NaLaO2 (I41/amd), (001) surface, 14.2 Å film
functional: LDA
computed band gap: 2.1 eV

marcasite FeS2 (Pnnm)
functional: PBEsol
volume: 13 Å³/atom
measured: volume 13.61 Å³/atom (diffraction)

Sc₄AlN₅ (C2/m)
functional: WC
remark: doubtful: it includes the strain energy of another functional's geometry
formation energy: -1.9 eV/atom

TaMoCo₂ (Pmmm), (110) face, film thickness 8.6 Å
functional: PBEsol
work function: 4.9 eV

NiAl2 (P-3m1), (10-10) surface, 12.0 Å film
functional: LDA
remark: doubtful
density of states within about 0.2 eV of the Fermi level: 0.417 states/eV per atom

Hf₂TiSe₆ (R3̄), two-dimensional (2D) nanosheet, 1L nanosheet
functional: PBE+D3(BJ)
formation energy: -1.1 eV/atom

CoCu (P2/m), (001) surface, 6.1 Å film
functional: RPBE
density of states within about 0.2 eV of the Fermi level: 0.882 states/eV per atom
spin polarisation near the Fermi level: -65.62 %
largest spin moment on one atom: 1.651 μB

PtTe₂ (P3̄m1)
functional: PBE
remark: doubtful: it includes the strain energy of another functional's geometry
formation energy: -0.4 eV/atom
measured: formation enthalpy -14 kcal/mol (298 K)

CoNi3 (P63/mmc), (0001) surface, 6.0 Å film
functional: MEAM (force field)
surface energy: 1.6 J/m2

MgSn₅O₆ (Cm)
functional: PBE+D3(BJ)
volume: 17 Å³/atom

γ-Sn₃N₄, indium incorporated on the tin sublattice (4-fold site), 1 of 12 replaced
functional: TPSS
remark: doubtful
net spin moment of the cell: 0.994 μB

Pt2GeSi, (100) film, about 7 Å thick ({110} on the underlying tetragonal axes), with Zr for the outermost Ge
functional: PBE
work function: 3.1 eV

BaMg₄Y (P6̄m2)
functional: PET-MAD-S 1.6 (machine-learned potential)
elastic constant C44: 17.92 GPa
highest zone-centre vibration of the computed cell: 267.5 cm⁻¹

AgAl3, (010) film, about 12 Å thick ({110} on the underlying cubic axes), with Cu for the outermost Ag
functional: PBE
work function: 4.1 eV

In₂O₃ (C2/m), (100) face, film thickness 11.6 Å
functional: PBEsol
ionization energy: 6.4 eV
measured: In2O3 (Ia-3): ionisation energy 8.15 eV

Ca2Sn (Pnma)
functional: PBE
volume: 32 Å³/atom